compound; space group; case; theory; result; expt.
NbW3; Immm; at 6 GPa; hybrid DFT (HSE06); lowest optical phonon at the zone centre (negative if imaginary) 163.3 cm⁻¹; -
Cd1 Cl6 Rh1 Tl1; P312, trigonal; -; HISS+SOC; lowest optical phonon at the zone centre (negative if imaginary) 32.64 cm⁻¹; -
wurtzite zinc telluride; P6₃mc, hexagonal; -; DFT (r2SCAN); "lowest optical phonon at the zone centre (negative if imaginary) 42.68 cm⁻¹; mean lattice thermal conductivity at 300 K 16.83 W/(m K); lattice thermal conductivity across the c axis at 300 K 16.67 W/(m K); lattice thermal conductivity along the c axis at 300 K 17.16 W/(m K); mean lattice thermal conductivity at 300 K with a single isotope of each element 17.45 W/(m K)"; "ZnTe (F-43m): thermal conductivity 0.18 W/(cm K), or 18 W/(m K) (300 K, lattice part), thermal conductivity 18 W/(m K) (300 K); ZnTe (cubic, F-43m): thermal conductivity 0.18 W/(cm K) (300 K)"
N1 Ti1 Zr2; Immm, orthorhombic; -; DFT (PBEsol); "lowest optical phonon at the zone centre (negative if imaginary) 170.0 cm⁻¹; electron-phonon coupling constant λ 0.385; electrons' mean free path at 300 K 4.602 nm"; -
Ge1 Pt1 Sr2; Amm2, orthorhombic; -; PET-OMAD-S (machine-learned potential); lowest optical phonon at the zone centre (negative if imaginary) 50.69 cm⁻¹; -
Br1 Ca4 I1 P2; P2/m, monoclinic; -; PBEsol+SOC; lowest optical phonon at the zone centre (negative if imaginary) 57.09 cm⁻¹; -
Ge1 La4 Ru4 Si3; I4mm, tetragonal; at 1.5 GPa; hybrid DFT (HSE06); lowest optical phonon at the zone centre (negative if imaginary) 89.72 cm⁻¹; -
La1 Pd1 Sb1; F4̄3m, cubic; on the lattice of ErPdSb; PET-OMat-S (machine-learned potential); lowest optical phonon at the zone centre (negative if imaginary) 147.6 cm⁻¹; -